First-principles data

GGA-PBEsol predicts that ordered SrGa1.5Al0.5 [P-6m2] (remark: doubtful) has a density of states within about 0.2 eV of the Fermi level of 0.454 states/eV per atom. GGA-PBEsol predicts that TiGaSi [Cmcm] (remark: without LO-TO splitting) has a top optical phonon of 400 cm-1. HSE gives InFeF6 [P-1] (under uniaxial strain of -1% in the [11-20] direction) a volume of 15 Å³/atom. r2SCAN+rVV10 predicts that SnMgSe2 [P63mc] (under uniaxial strain of +1.6% in the [1-100] direction) has a mean transverse strain of -0.575 %. GGA-PBEsol predicts that ordered AlP0.4As0.6 [I-4m2] (-2% (110) biaxial strain) (remark: without LO-TO splitting) has a top optical phonon of 445 cm-1. LDA+SOC gives Sn3TaC [Pm-3m] (remark: without LO-TO splitting) a top optical phonon of 402 cm-1. HSE predicts that Lu4Pd3PtBi4 [P-43m] has a lowest optical phonon at the zone centre (negative if imaginary) of 76.99 cm⁻¹. HSE gives Cr2PdNi3P3 [Amm2] a net moment of 0.6 μB/atom. r²SCAN gives TiTa2Nb3 [P4/mmm] (under uniaxial strain of -1.5% in the [110] direction) a mean transverse strain of 0.626 %. PET-MAD-S 1.6 (machine-learned potential) predicts that Zn2SnTe4 [P-42m] has a bulk modulus of 33 GPa. WC predicts that KRhF6 [R-3] (pressurized to 20 GPa) has a density of states within about 0.2 eV of the Fermi level of 0.625 states/eV per atom, a spin polarisation near the Fermi level of -99.06 % and a largest spin moment on one atom of 1.139 μB. r²SCAN predicts that Ti8PbGe3 [Imm2] (pressurized to 7.5 GPa) (remark: without LO-TO splitting) has a top optical phonon of 335 cm-1. PBEsol+DMFT gives Mo2N [R-3m] (at 8 GPa) a largest lasting moment of a d shell in the paramagnet of 0.114 μB, a largest instantaneous moment of a d shell of 1.735 μB and a mass enhancement of the quasiparticles of 1.131. r²SCAN gives La2Ni2O3N [Fmmm] (remark: doubtful: the cell and its end members may not have kept one structure) an energy of mixing from LaNiO2 and LaNiN2 in the P4/mmm structure of -42.00 meV/atom. HSE gives Hg4Zn4Se3S5 [P1] an energy of formation of -0.6 eV/atom. Measurements on La2O2Se (P-3m1) at ambient pressure find a volume of 20.44 Å³/atom (diffraction). HSEsol gives La2O2Se [P-3m1] (pressurized to 0.5 GPa) a volume of 20 Å³/atom.